When AcRhSi₃ (No. 12) is calculated with r2SCAN, the bulk modulus is 113 GPa. We ran r2SCAN on Pd₆PtGeTe₂ (No. 107) and found that its enthalpy of formation is -0.2 eV atom⁻¹. When a (10-1) slab of Ba₂ZnGa (No. 11) is calculated with RPBE, the N adsorption energy (RPBE) is -0.75 eV. When boron nitride (No. 187) is calculated with r2SCAN, the enthalpy of formation is -1.4 eV atom⁻¹. Experiment gives BN (phase not stated) a formation enthalpy of -254.4 kJ/mol (298 K). When lithium fluoride (gap: HSE06, wavelength: 589, thickness: 500) is calculated with r2SCAN+rVV10 with independent particles and HSE06's gap, where absorption reaches 1 per μm, the E(α = 1 μm⁻¹) is 11.79 eV. We ran HSE06 on CdSiN₂ (No. 33) and found that its calculated band gap is 2.9 eV. We ran r2SCAN+rVV10 on a neutral vacant silver site (Va_Ag) in K₄Ag₂Se (No. 122) and found that its change in total cell magnetization due to one vacancy is 1 μ_B. We ran RPBE on a (10-110) slab of Ti₅C₄N (No. 166) and found that its N adsorption energy (RPBE) is 0.03 eV. When Li₂PbCdTe₄ (No. 31) is calculated with r2SCAN+rVV10, the calculated band gap is 0.5 eV. When a (111) slab of Ag₇CuP₈N₁₆ (No. 81) is calculated with r2SCAN (remark: may be polar), the surface formation energy is 1.4 J/m^2. We ran r2SCAN on a (0001) slab of TiNb₃Se₆ (No. 182) (slab: large) and found that its DFT-r2SCAN adsorption energy of atomic hydrogen is -0.32 eV. When a (20-1) slab of Ca₁₃Pb₂Ti₁₅Tc₂O₄₈ (No. 1) is calculated with r2SCAN, the surface formation energy is 1.1 J/m^2. When Hf₂VCrC₃ (No. 8) is calculated with r2SCAN, the average volume per atom is 12 Å3/atom. We ran PBEsol on MgSnGeO₄ (No. 62) and found that its calculated band gap is 3.0 eV. When KBaCrO₃I (No. 129) is calculated with r2SCAN+rVV10, the calculated band gap is 0.0 eV. We ran r2SCAN on a (101) slab of Li₂Cu₂HgZnSn₂S₈ (No. 81) and found that its surface formation energy is 0.5 J/m^2. We ran r2SCAN+rVV10 on a (111) slab of Ba₆RuTe₂ (No. 225) and found that its surface formation energy is 0.3 J/m^2. We ran r2SCAN on NiPt₄Sb₄ (No. 194) and found that its magnetic moment is 0.0 Bohr magnetons per atom. We ran G0W0 from r2SCAN on barium monotelluride (No. 166) (start: r²SCAN) and found that its minimum over k of Ec(k) − Ev(k) in r2SCAN-based G0W0 is 3.03 eV and its offset of the smallest direct gap above the band gap in G0W0 starting from r2SCAN is 0.28 eV. When Cd₂SiAs₂Br₂ (No. 122) is calculated with r2SCAN+rVV10, the ρ_calc is 4.93 g cm⁻³, the signed distance to the hull of all other phases (positive above) is 78 meV per atom and the cohesive energy per atom is 2.84 eV atom⁻¹. We ran the study of a defect (r2SCAN+rVV10, against HSE06's band edges, with one trapped carrier's self-interaction removed) on an arsenic substitutional on selenium (As_Se) in CaCdSe₂ (No. 166) and found that its defect formation energy at mid-gap under the most favorable growth conditions is 0.84 eV. We ran r2SCAN on CsBaCaH₃S (No. 129) and found that its bulk modulus is 26 GPa. We ran r2SCAN on Sr₇Ga₂Te₈ (No. 166) and found that its modulus of elasticity in shear is 14 GPa and its Young's modulus is 37 GPa. We ran r2SCAN on ordered In₀.₂Ga₀.₈N (No. 82) and found that its magnetic moment is 0.0 Bohr magnetons per atom. We ran r2SCAN on zinc monoselenide (No. 164) and found that its bulk modulus is 18 GPa. In the lab, ZnSe (zincblende, F-43m) shows a bulk modulus of 62.4 GPa. When a (211) slab of Cu₆SnO₈ (No. 225) is calculated with r2SCAN+U+rVV10 (remark: may be polar), the surface formation energy is 1.4 J/m^2. When fluorapatite (pentacalcium fluoride triphosphate) is calculated with r2SCAN, the ρ_calc is 3.21 g cm⁻³, the signed distance to the hull of all other phases (positive above) is -40 meV per atom and the cohesive energy per atom is 5.90 eV atom⁻¹. Experiment gives it a density of 3218 kg/m³ (apatite). We ran HSE06+D3 on AgBe₂InTe₄ (No. 121) and found that its calculated band gap is 1.6 eV. We ran r2SCAN0 on NdOCl (P4/nmm) (remark: 4f levels left out) and found that its calculated smallest direct band-gap energy Eg,dir is 7.16 eV. Measurements on NdOCl (P4/nmm) find a band gap of 4.57 eV (nanostructure). We ran r2SCAN on a (110) slab of Be₃WN₄ (No. 121) and found that its surface formation energy is 1.4 J/m^2. We ran r2SCAN+U on Magnéli phase V₆O₁₁ and found that its modulus of elasticity in shear is 97 GPa and its Young's modulus is 251 GPa. We ran r2SCAN+D4 on LaSb₃S₆ (No. 11) and found that its modulus of elasticity in shear is 17 GPa and its Young's modulus is 44 GPa.